Calculated properties

* Co₃IrSi₄ (R3): PET-OMat-S (machine-learned potential) (remark: without LO-TO splitting) highest zone-center phonon frequency 430 cm⁻¹
* Ge₂N₂O (Cmc2₁): PBEsol (remark: without LO-TO splitting) highest zone-center phonon frequency 882 cm⁻¹
* MoGeSi (I4mm): r²SCAN (remark: without LO-TO splitting) highest zone-center phonon frequency 364 cm⁻¹
* GaInY₃N₅ (R3m): LDA (remark: without LO-TO splitting) highest zone-center phonon frequency 593 cm⁻¹
* W2SeTe3 (P3m1): PBE+D3(BJ) (remark: without LO-TO splitting) highest zone-center phonon frequency 274 cm⁻¹
* ordered Sc₀.₈Al₀.₂N (R-3m): PET-OMat-S (machine-learned potential) (remark: without LO-TO splitting) highest zone-center phonon frequency 667 cm⁻¹
* Cu₁₀ScSr (P6/mmm): SevenNet-0 (machine-learned potential) (remark: without LO-TO splitting) highest zone-center phonon frequency 296 cm⁻¹
* ordered Hf₀.₅Zr₀.₅O₂ (R-3m), at 6 GPa: MACE-MPA-0 (machine-learned potential) (remark: without LO-TO splitting) highest zone-center phonon frequency 593 cm⁻¹
* TaBiBa₂O₆ (R-3), +1.6% biaxial strain in the (0001) plane, other dimensions held: SevenNet-0+D3(BJ) (machine-learned potential) (remark: without LO-TO splitting) highest zone-center phonon frequency 726 cm⁻¹
* ordered AlAs₀.₅Sb₀.₅ (R3m), +2% uniaxial strain along [11-20]: SevenNet-0 (machine-learned potential) (remark: without LO-TO splitting) highest zone-center phonon frequency 311 cm⁻¹
* BaCd2P2 (P-3m1), +0.5% biaxial strain in the (11-20) plane: PBE (remark: without LO-TO splitting) highest zone-center phonon frequency 242 cm⁻¹ [experiment: unstrained BaCd2P2 (P-3m1): highest zone-centre phonon = 262 cm⁻¹ (powder, Raman)]
* ordered Ga₀.₅Al₂.₅N₂As (P3m1): PET-OMAD-S (machine-learned potential) (remark: without LO-TO splitting) highest zone-center phonon frequency 694 cm⁻¹
* VTi₂HfO₈ (Cmmm): PET-OMat-S (machine-learned potential) (remark: without LO-TO splitting) highest zone-center phonon frequency 769 cm⁻¹
* Sc2MgO4 (R3m): rigid-ion Morse (force field) (remark: without LO-TO splitting) highest zone-center phonon frequency 867 cm⁻¹
* B2 AlPd (Pm-3m), -1% biaxial strain in the (110) plane: PBEsol (remark: without LO-TO splitting) highest zone-center phonon frequency 260 cm⁻¹
* ordered AlAs₀.₂₅Sb₀.₇₅ (R3m): SevenNet-0 (machine-learned potential) (remark: without LO-TO splitting) highest zone-center phonon frequency 309 cm⁻¹